DFT results

- YCuAs2 in P4/nmm, (100) surface, 7.7 Å film: LDA vacuum work function 4.24 eV
- Al3Ni in Pm-3m, (111) surface, 11.1 Å film: PBE vacuum work function 4.07 eV
- D023 zirconium trialuminide in I4/mmm, (1 0 0) surface, slab thickness = 4.0 Å: r2SCAN vacuum work function 3.94 eV; vs measured: ZrAl3 (phase not stated): work function 3.31 eV (1400 K, approximate)
- tetragonal zirconium silicide (Zr3Si2) in P4/mbm, (1 0 0) surface, slab thickness = 3.6 Å: LDA vacuum work function 3.87 eV
- LiCoAs in P4/nmm, (001) surface, 12.1 Å film: LDA (remark: doubtful) vacuum work function 3.11 eV
- L10 PdAu, (1 1 0) surface, slab thickness = 10.0 Å: PBEsol vacuum work function 5.46 eV
- tetragonal Zr2Au intermetallic in I4/mmm, (1 0 0) surface, slab thickness = 8.3 Å: PBE vacuum work function 3.45 eV
- krutaite (copper diselenide), (0 0 1) surface, slab thickness = 9.1 Å: r2SCAN vacuum work function 5.20 eV
- tetragonal niobium monophosphide (NbP) in I4_1md, (1 0 0) surface, slab thickness = 6.7 Å: PBE vacuum work function 4.63 eV
- AuCd in R-3m, (11-20) surface, 7.5 Å film: optB88-vdW vacuum work function 4.60 eV
- rhombohedral zinc platinum arsenide (ZnPtAs2) in R3m, (11-20) surface, slab thickness = 8.0 Å: PBEsol vacuum work function 4.65 eV
- cubic KIn3 intermetallic in Fm-3m, (1 1 0) surface, slab thickness = 5.4 Å: PBE vacuum work function 2.63 eV
- trigonal Si3CGe2 in P3m1, (11-20) surface, slab thickness = 9.1 Å: PBE vacuum work function 4.49 eV
- monoclinic tantalum niobium selenide (TaNbSe3) in P2_1/m, (0 1 0) surface, slab thickness = 6.9 Å: RPBE vacuum work function 4.67 eV
- face-centered cubic gold, (1 1 1) surface, slab thickness = 21.2 Å: PBEsol vacuum work function 5.30 eV; vs measured: work function 5.5 eV ((111) face, two-photon photoemission)
- B1 titanium monocarbide, (0 0 1) surface, slab thickness = 8.6 Å: PBE vacuum work function 4.42 eV; vs measured: work function 3.8 eV ((001) face, experiment quoted from Oshima et al.)
- trigonal CrSeTe in P3m1, free-standing 2D crystal, 1 monolayer: vdW-DF-cx (remark: doubtful) vacuum work function 5.15 eV
- metallic rhodium (Rh), film with its surfaces parallel to the (111) planes, ~11 Å thick, outermost Rh replaced by Pd: PBEsol vacuum work function 5.15 eV
- MoP in P-6m2, (11-20) surface, 11.2 Å film: PBE vacuum work function 4.55 eV
- orthorhombic TaNbAsP in Imm2, (0 1 0) surface, slab thickness = 6.8 Å: LDA vacuum work function 4.93 eV
- MnPtSb in F-43m, (110) surface, 11.0 Å film: r2SCAN vacuum work function 4.65 eV
- HfTa2C3 in Immm, (010) surface, 9.0 Å film: r2SCAN vacuum work function 3.32 eV
- rhombohedral B2NP in R3m, (11-20) surface, slab thickness = 10.1 Å: PBEsol vacuum work function 4.77 eV
- cobalt metal (Co), film with its surfaces parallel to the (111) planes, ~10 Å thick, outermost Co replaced by Pt: revPBE vacuum work function 5.01 eV
- tetragonal AgCuIn4 intermetallic in I422, (1 0 0) surface, slab thickness = 10.3 Å: r2SCAN vacuum work function 3.99 eV
- V3B2 in P4/mbm, (100) surface, 11.4 Å film: PBEsol vacuum work function 4.18 eV
- orthorhombic ordered W0.5Mo0.5Si2 in Cmmm, (0 1 0) surface, slab thickness = 3.9 Å: AM05 vacuum work function 4.39 eV
- orthorhombic ordered TiGa0.5Al0.5 in Pmmm, (1 1 0) surface, slab thickness = 6.9 Å: PBE vacuum work function 4.29 eV
- tetragonal vanadium niobium oxide (VNbO4) in I-4m2, (1 0 0) surface, slab thickness = 7.8 Å: PBEsol vacuum work function 4.48 eV
- orthorhombic nickel monogermanide in Pnma, (0 1 0) surface, slab thickness = 5.2 Å: PBEsol vacuum work function 4.53 eV
- orthorhombic tungsten iridium oxide (WIrO4) in Cmmm, (0 1 0) surface, slab thickness = 13.5 Å: WC vacuum work function 5.11 eV
- PdNiGeSi, (100) film, about 8 Å thick (on the ordered crystal's own axes), with Zr for the outermost Ge: optB88-vdW vacuum work function 4.05 eV